* LiCaH3 (R-3c): r2SCAN V/N 10 Å^3/atom
* Ti<sub>3</sub>FeAs<sub>2</sub> (#115): r2SCAN V/N 15 Å^3/atom
* Ti5NiSb3 (P63/mcm): r2SCAN V/N 17 Å^3/atom
* Nb<sub>5</sub>Ni<sub>4</sub>P<sub>4</sub> (#87): r2SCAN V/N 13 Å^3/atom
* Sc<sub>5</sub>AlSe<sub>4</sub> (#87): r2SCAN V/N 21 Å^3/atom
* Ag<sub>4</sub>TeSe<sub>2</sub> (#12): r2SCAN V/N 25 Å^3/atom
* LiBrO<sub>4</sub>·3H<sub>2</sub>O (#186): r2SCAN+rVV10 V/N 9 Å^3/atom; vs experiment: volume 9.84 Å³/atom (296 K, diffraction)
* rock-salt RbF, spin polarization neglected: r2SCAN V/N 22 Å^3/atom; vs experiment: RbF (Fm-3m): volume 22.43 Å³/atom (diffraction)
* CsBaPO<sub>4</sub> (#11): r2SCAN V/N 20 Å^3/atom
* K3Co2F7 (I4/mmm): r2SCAN V/N 14 Å^3/atom
* Ba2GaPS5 (Pnma, #62), no spin: r2SCAN+rVV10 V/N 26 Å^3/atom
* Ca5Si2N6 (C2/c): r2SCANh V/N 14 Å^3/atom; vs experiment: Ca5Si2N6 (C2/m): volume 14.34 Å³/atom (293 K, diffraction)